At the WC level, the (0001) surface of dhcp Al in P63/mmc (11.7 Å film) (remark: doubtful: it includes the strain energy of another functional's geometry) shows a surface energy of 0.94 J/m2. In experiments on Al (Fm-3m), the mean surface energy is 1.08 J/m² (solid at melting point). At the WC level, Na4SeSO8 in F222, #22 (remark: doubtful) shows a hole mass (harmonic mean over directions) of 6.000 m_e. At the DFT (r2SCAN) level, the (11-20) surface of TaPbSe2 in P-6m2 (5.2 Å film) (remark: doubtful) shows a density of states within about 0.2 eV of the Fermi level of 0.553 states/eV per atom. At the DFT-PBE level, Si2CGe (11-20) in P3m1, #156 (5.1 Å thick) (remark: doubtful: it includes the strain energy of another functional's geometry) shows a surface energy of 0.57 J/m2. According to PBE+D3(BJ), a sheet of ZnSnBr6 in R3 (1 layer) has a mean distance to the nearest neighbour of 2.633 Å, a height between the outermost atoms of 3.057 Å and a lattice constant a of 6.602 Å. According to DFT-PBEsol, neutral interstitial O (O_i) in NiO in R-3m, #166 (28-atom cell, O-rich growth conditions) has a formation energy of 1.53 eV. According to DFT-PBEsol, gamma-TeO2 (010) in P2_12_12_1, #19 (5.1 Å thick) has an ionization energy of 5.94 eV. According to DFT-PBEsol, a neutral vacant O site (Va_O) (next to 1 Cu and 3 In) in CuInAlO4 in R3m, #160 (28-atom supercell) has a density of states within about 0.4 eV of the Fermi level of 0.311 states/eV per atom, a spin polarisation near the Fermi level of -49.07 %, a net spin moment of the cell of 3.938 μB and a largest spin moment on one atom of 0.663 μB. At the DFT-PBEsol level, LaMnAs (100) in P4/nmm, #129 (8.0 Å thick) shows a surface energy of 1.03 J/m2. At the PBE+D3(BJ) level, a nanosheet of TiSnS4 in C2/m, #12 (1-layer) shows a formation energy of -0.80 eV/atom. At the DFT-PBE level, neutral interstitial Au (Au_i) in KAuCl4 in P2_1/c, #14 (24-atom cell, μi = μi(pure element)) shows a formation energy of 0.80 eV. According to WC, AgInTe2 (11-20) in R3m, #160 (9.3 Å thick) has an ionization energy of 5.06 eV. At the DFT (r2SCAN) level, neutral Li at an interstitial site (Li_i) in corundum-type Ga2O3 (40-atom cell, O-rich growth conditions) (remark: doubtful: it includes the strain energy of another functional's geometry) shows a formation energy of 1.13 eV. At the HSE06@PBE level, Na3PS4 in I-43m shows a calculated band gap of 3.31 eV. Experiment gives Na3PS4 (P-421c) a band gap of 4.05 eV (powder, UV-vis diffuse reflectance). According to DFT-PBE, Na4IrO4 in I4/m, #87 has a lattice constant a of 7.262 Å, a lattice constant c of 4.762 Å, a density of 4.605 g/cm³, a mean distance to the nearest neighbour of 2.101 Å and a shortest distance between two atoms of 1.938 Å. When it is measured, a = 7.184, c = 4.725 Å (tetragonal, 300 K, powder XRD). At the PBEsol+U level, a neutral Mg vacancy (site 2 of 2) in Mg2CdZnO4 in Pm (under +0.8% of biaxial strain in the (001) plane (on the ordered crystal's own axes), 32-atom cell) shows a net spin moment of the cell of 2 μB and a largest spin moment on one atom of 0.286 μB. At the PW91 level, a nanosheet of Bi2Sb2SeTe5 (remark: doubtful) shows an ionization energy of 5.09 eV. According to DFT-PBEsol, KAgAlF5 in Pmmm, #47 has a mean electron effective mass of 0.64 m_e. According to DFT-PBE, Fe6PtSi in P4/mmm has a volume of 12.1 Å³/atom. According to DFT-PBEsol, HfO2 (100) in Pca2_1, #29 (10.4 Å thick) has an ionization energy of 7.20 eV. At the LAK level, a nanosheet of rucklidgeite (PbBi2Te4) in R-3m, #166 (1-layer) shows an electron affinity of 4.00 eV. According to MACE-MPA-0+D3(BJ) (machine-learned potential), a nanosheet of Bi2Sb2Se3Te3 in Cm, #8 (3-layer-thick film) has a cleavage energy of 0.44 J/m2. According to DFT (r2SCAN), BaAl4 (100) in I4/mmm, #139 (13.6 Å thick) (remark: doubtful) has a density of states within about 0.2 eV of the Fermi level of 0.345 states/eV per atom. At the DFT-PBEsol level, Ni3S4 in Fd-3m shows a density of states within about 0.4 eV of the Fermi level of 0.606 states/eV per atom.